{"formula": "B1 magnesium oxide", "case": "Co_{Mg} center, sublattice concentration 1/27", "xc": "hybrid DFT (HSE06)", "remark": "doubtful: it includes the strain energy of another functional's geometry", "substitution energy [eV]": 2.82}
{"formula": "Co7Ni5", "sg": "Pmm2", "case": "neutral Co vacancy (site 5 of 5), 36-atom cell", "xc": "DFT (r2SCAN)", "density of states within about 0.4 eV of the Fermi level [states/eV per atom]": 0.972, "spin polarisation near the Fermi level [%]": -73.45, "net spin moment of the cell [μB]": 47.51, "largest spin moment on one atom [μB]": 2.014}
{"formula": "Ba4Au3", "sg": "P-1", "xc": "DFT-PBEsol", "remark": "doubtful: it relaxed to a cell whose proportions differ from the given one's by over 8%; without LO-TO splitting", "highest zone-center phonon [cm-1]": 100}
{"formula": "Ti₅NbAl₆", "sg": "Immm", "case": "(0 0 1)-oriented surface, 11.9 Å thick", "xc": "DFT (r2SCAN)", "surface energy [J/m2]": 1.75}
{"formula": "NbSnS₂Se₂", "sg": "P-1", "xc": "r²SCAN+D3(BJ)", "lattice constant a [Å]": 3.590, "lattice constant b [Å]": 6.599, "lattice constant c [Å]": 6.989, "density [g/cm³]": 5.099, "mean distance to the nearest neighbour [Å]": 2.558, "mean distance from Nb to its 6 nearest neighbours [Å]": 2.532}
{"formula": "Nb₂CN", "sg": "Cmc2₁", "case": "(1 1 0)-oriented surface, 12.4 Å thick", "xc": "SevenNet-0 (machine-learned potential)", "surface energy [J/m2]": 1.83}
{"formula": "Hf₆TiC₇", "sg": "R-3m", "case": "V_{Hf}× center (site 3 of 3), supercell size: 42 atoms", "xc": "DFT-PBEsol", "remark": "doubtful: it relaxed to a cell whose proportions differ from the given one's by over 8%", "density of states within about 0.4 eV of the Fermi level [states/eV per atom]": 0.277}
{"formula": "In₅N₂PAs₂", "sg": "R3m", "case": "(11-20)-oriented surface, 7.9 Å thick", "xc": "DFT (LDA)", "ionization potential [eV]": 5.27}
{"formula": "Fe6ZrGe4", "sg": "R-3m", "xc": "DFT-PBEsol", "remark": "not the ground state", "lowest optical phonon at the zone centre (negative if imaginary) [cm⁻¹]": 83.41}
{"formula": "VW₂GeSi₅", "sg": "Fmm2", "case": "(0 1 0)-oriented surface, 20.4 Å thick", "xc": "r²SCAN+rVV10", "remark": "doubtful: it includes the strain energy of another functional's geometry", "surface energy [J/m2]": 2.75}
{"formula": "CaPb₂Te₃", "sg": "Immm", "xc": "DFT (LDA)", "hole mass (harmonic mean over directions) [m_e]": 0.152}
{"formula": "L21 TmPd₂In", "xc": "DFT (r2SCAN)", "density of states within about 0.4 eV of the Fermi level [states/eV per atom]": 1.476, "spin polarisation near the Fermi level [%]": -68.06, "largest spin moment on one atom [μB]": 1.659}
{"formula": "Ti3Ir2NiInAl2", "sg": "Amm2", "case": "(010) surface, 6.2 Å film", "xc": "r²SCAN+rVV10", "density of states within about 0.2 eV of the Fermi level [states/eV per atom]": 1.012}
{"formula": "NbRuNiAl", "sg": "I-4m2", "xc": "hybrid DFT (HSE06)", "density of states within about 0.2 eV of the Fermi level [states/eV per atom]": 0.125}
{"formula": "LaZn₃Si", "sg": "Fmm2", "xc": "DFT-PBEsol", "elastic Debye temperature [K]": 375.8}
{"formula": "TaAu5", "sg": "C2/m", "case": "(110) surface, 11.1 Å film", "xc": "hybrid DFT (HSE06)", "work function [eV]": 4.94}
{"formula": "M-type gadolinium tantalate", "case": "La_{Gd} center, sublattice concentration 1/4", "xc": "MACE-MPA-0 (machine-learned potential)", "substitution energy [eV]": -0.04}
{"formula": "Sr2PbO4-type manganese orthogermanate", "xc": "hybrid DFT (HSE06)", "remark": "not the ground state", "lattice constant a [Å]": 5.259, "lattice constant b [Å]": 9.293, "lattice constant c [Å]": 2.957, "density [g/cm³]": 5.665, "mean distance to the nearest neighbour [Å]": 1.966, "shortest distance between two atoms [Å]": 1.862, "experimental value": "a = 5.257, b = 9.27, c = 2.951 Å (X-ray diffraction, on the paper's own axes), density 5.69 g/cm³ (δ, Sr2PbO4 type, powder, X-ray density)"}
{"formula": "Sr₇CaMg₂Zn₆", "sg": "Fmm2", "xc": "DFT (r2SCAN)", "density of states within about 0.4 eV of the Fermi level [states/eV per atom]": 0.747, "energy of mixing from Sr4MgZn3 and Ca4MgZn3 in the I4/mmm structure [meV/atom]": 3.211}
{"formula": "InAl4BP6", "sg": "Cm", "xc": "MACE-MPA-0 (machine-learned potential)", "bulk modulus [GPa]": 90}
{"formula": "K₂TeBr₄I₂", "sg": "C2/m", "case": "I_{Te}× center, supercell size: 36 atoms", "xc": "hybrid DFT (HSE06)", "calculated widest gap near the Fermi level [eV]": 1.079, "calculated gap between filled and empty levels [eV]": 1.079, "net spin moment of the cell [μB]": 1, "largest spin moment on one atom [μB]": 0.278}
{"formula": "SrV2O6", "sg": "C2/m", "xc": "DFT (r2SCAN)", "shortest distance between two atoms [Å]": 1.656}
{"formula": "Pt₄S₃Te₅", "sg": "P3m1", "case": "Br_{Te} center (site 2 of 5), sublattice concentration 1/20", "xc": "r²SCAN+rVV10", "density of states within about 0.4 eV of the Fermi level [states/eV per atom]": 0.331}
{"formula": "CoAl₅", "sg": "I4/mcm", "case": "V_{Co}× center, supercell of 24 atoms, under aluminum-rich conditions", "xc": "hybrid DFT (HSE06)", "remark": "doubtful: it includes the strain energy of another functional's geometry", "formation energy [eV]": 1.36}
{"formula": "Sr4In2Ga", "sg": "R-3m", "xc": "DFT-PBEsol", "formation energy [eV/atom]": -0.33}
{"formula": "IrNiCu4", "sg": "P4/mmm", "case": "(110) surface, 9.2 Å film", "xc": "hybrid DFT (HSE06)", "work function [eV]": 4.89}
{"formula": "MnGaGe", "sg": "I4/mmm", "case": "(0 0 1)-oriented surface, 11.5 Å thick", "xc": "MACE-MPA-0 (machine-learned potential)", "surface energy [J/m2]": 1.03}
{"formula": "Ti₂Ru₃RhAl₂", "sg": "Pmm2", "case": "V_{Ru}× center (next to 2 Al and 6 Ti), 32-atom cell, chemical potentials of the pure elements", "xc": "SevenNet-l3i5 (machine-learned potential)", "formation energy [eV]": 2.73}
{"formula": "InAlSb₂", "sg": "Pm", "case": "Sn_{In} center (site 3 of 3), sublattice concentration 1/12", "xc": "DFT-PBEsol", "remark": "doubtful", "substitution energy [eV]": 0.61}
{"formula": "SrY₂Ni₄Ga₂", "sg": "C2/m", "case": "(0 1 0)-oriented surface, 6.1 Å thick", "xc": "hybrid DFT (HSE06)", "remark": "doubtful: it includes the strain energy of another functional's geometry", "surface energy [J/m2]": 1.31}
{"formula": "Sr₂CuO₂Br", "sg": "R-3m", "case": "I_{Br} center, sublattice concentration 1/4", "xc": "AM05", "remark": "doubtful: it includes the strain energy of another functional's geometry", "substitution energy [eV]": 0.78}
{"formula": "Y3Cu8Ga", "sg": "Cm", "case": "Sc substituting for Y (next to 12 Cu, 1 Ga and 3 Y), 1 in 9", "xc": "DFT-PBEsol", "density of states within about 0.4 eV of the Fermi level [states/eV per atom]": 0.555}